Simulation summary

Within MACE-MPA-0 (machine-learned potential), the tin zinc selenide SnZn₂Se₃ (Immm, #71) is found to have a V/N of 22.1 Å³/atom.
Within PET-MAD-S 1.6+D3(BJ) (machine-learned potential), ZrGe₂SiO₈ (Cmmm, #65) ((001) plane strained biaxially by +0.8%) is found to have a V/N of 9.8 Å³/atom.
Within PBEsol, ThPt2Si2 (P4/nmm) (-1% biaxial strain in the (001) plane) is found to have a V/N of 17.4 Å³/atom.
In experiments on unstrained Li (P63/mmc), the volume is 21.34 Å³/atom (78 K, diffraction). Within optB88-vdW, hcp Li (P63/mmc) (+1.2% biaxial strain in the (11-20) plane) is found to have a V/N of 20.4 Å³/atom.
Within PET-OMat-S (machine-learned potential), A15 triniobium aluminide (uniaxial strain ε = +0.5% along [110]) is found to have a V/N of 17.7 Å³/atom.
Within PBE+D3(BJ), LuAgPF (R3m, #160) (pressure: 2 GPa) is found to have a V/N of 16.1 Å³/atom.
Experiment gives TiZn3 (Pm-3m) a volume of 15.20 Å³/atom (diffraction). Within optB88-vdW, Cu3Au-type TiZn₃ is found to have a V/N of 14.8 Å³/atom.
Measurements on Ti3C2Si (P63/mmc) find a volume of 11.89 Å³/atom (diffraction). Within PET-OMAD-S (machine-learned potential), Ti3C2Si (P63/mmc) is found to have a V/N of 11.7 Å³/atom.
IGZO (InGaZnO₄) (R3m, #160) was studied in PET-OMat-S (machine-learned potential), where its V/N equals 12.2 Å³/atom.
ordered VS₀.₅Se₁.₅ (P3m1, #156) was studied in PBE+D3(BJ), where its V/N equals 18.5 Å³/atom.
the tin germanide Sn₄Ge₃ (C2/m, #12) ((010) plane strained biaxially by -2.4%) was studied in PBE, where its V/N equals 25.1 Å³/atom.
Ba₂LaSbO₆ (C2/m, #12) (pressure: 12 GPa) was studied in PET-OMat-S (machine-learned potential), where its V/N equals 15.2 Å³/atom.
In experiments on unstrained TiCu (P4/mmm), the volume is 14.08 Å³/atom (diffraction). TiCu intermetallic (P-6m2, #187) ((0001) plane strained biaxially by -0.8%) was studied in EAM (force field) (remark: doubtful: it relaxed to a cell whose proportions differ from the given one's by over 8%), where its V/N equals 14.9 Å³/atom.
the strontium aluminum tin oxide SrAl₂SnO₆ (I-42m, #121) (pressure: 2 GPa) was studied in r2SCAN, where its V/N equals 10.2 Å³/atom.
Within PBE+SOC, the strontium gallium silicide SrGaSi₂ (P4/mmm, #123) (pressure: 0.5 GPa) is found to have a V/N of 21.1 Å³/atom.
SnSi₂O₆ (C2, #5) (uniaxial strain ε = -3% along [100]) was studied in rigid-ion Morse (force field), where its V/N equals 14.5 Å³/atom.
Within PBE, Mn₂GaPb₂ intermetallic (P4/m, #83) is found to have a V/N of 21.6 Å³/atom.
Within rev-vdW-DF2, WTaSe₂Te₂ (P3m1, #156) (pressure: 8 GPa) is found to have a V/N of 20.9 Å³/atom.
the lithium copper oxide LiCuO₂ (C2/m, #12) (pressure: 10 GPa) was studied in CHGNet 0.3.0 (machine-learned potential), where its V/N equals 8.5 Å³/atom.
MoSSe (P-6m2, #187) ((0001) plane strained biaxially by +0.75%) was studied in PBE+D3(BJ), where its V/N equals 18.6 Å³/atom.
Experimentally, HfO2 (Fm-3m) at ambient pressure has a volume of 11.15 Å³/atom (diffraction). Within MS2, c-hafnium oxide (pressure: 4 GPa) is found to have a V/N of 10.6 Å³/atom.
ordered WS₀.₅Se₁.₅ (P3m1, #156) was studied in PBE+D3(BJ), where its V/N equals 19.2 Å³/atom.
Within SevenNet-l3i5 (machine-learned potential), ordered PtGe₀.₁₂₅Si₀.₈₇₅ (Pm, #6) is found to have a V/N of 15.6 Å³/atom.
the copper indium iodide CuInI₄ (P2/m, #10) was studied in PBE+D3(BJ), where its V/N equals 32.4 Å³/atom.